{"compound": "SnSi5C6", "space_group": "P3m1", "system": "at 4.5 GPa", "method": "GGA-PBE", "calculated band-gap energy [eV]": 0.62}
{"compound": "cubic zirconium dioxide", "method": "GGA-PBE", "B0 [GPa]": 238, "expt.": "ZrO2 (cubic, Fm-3m): bulk modulus = 239 GPa (film, nanostructure, nanocrystalline, 5-10 nm grains, stabilizer-free, derived from indentation, nanoindentation)"}
{"compound": "Pb2HfSnO6", "space_group": "Pmm2", "system": "+1% isotropic strain within the (010) plane", "method": "HSE06@PBE", "calculated min. direct gap [eV]": 3.920}
{"compound": "A-lanthana", "method": "GGA-PBEsol", "remark": "without LO-TO splitting", "ω_max(Γ) [cm⁻¹]": 439, "expt.": "highest zone-centre phonon = 408 cm⁻¹ (single crystal, Raman spectroscopy)"}
{"compound": "ordered Bi2Te1.5Se1.5", "system": "2D sheet", "method": "GGA-PBE", "ionization energy [eV]": 5.65}
{"compound": "Hg2PCl", "space_group": "P3m1", "method": "GGA-PBE", "density of states within about 0.2 eV of the Fermi energy [states/eV per atom]": 0.161}
{"compound": "BaTi3O6", "space_group": "P4/mmm", "method": "PET-OMat-S (machine-learned potential)", "cell volume per atom [Å³/atom]": 12.2}
{"compound": "Mo4Al2CN", "space_group": "P-3m1", "method": "SevenNet-l3i5 (machine-learned potential)", "Hill-averaged shear modulus GH [GPa]": 57.37, "Young's modulus (Voigt–Reuss–Hill average) [GPa]": 155.4, "single-crystal elastic constant C11 [GPa]": 219.3, "single-crystal elastic constant C12 [GPa]": 129.1, "single-crystal elastic constant C13 [GPa]": 154.6, "single-crystal elastic constant C33 [GPa]": 337.9}
{"compound": "GST124", "system": "2D sheet", "method": "rev-vdW-DF2", "remark": "doubtful", "ionization energy [eV]": 4.77}
{"compound": "ordered Sn0.2Si0.8C", "space_group": "R3m", "method": "GGA-PBEsol", "conduction-band effective mass [mₑ]": 0.34}
{"compound": "ordered Sn0.5Ge0.5N", "space_group": "Ima2", "method": "GGA-PBEsol", "cell volume per atom [Å³/atom]": 13.8}
{"compound": "CsCl-type CuTi", "method": "PET-OMat-S (machine-learned potential)", "cell volume per atom [Å³/atom]": 14.6, "expt.": "CuTi (P4/mmm): volume = 14.08 Å³/atom (diffraction)"}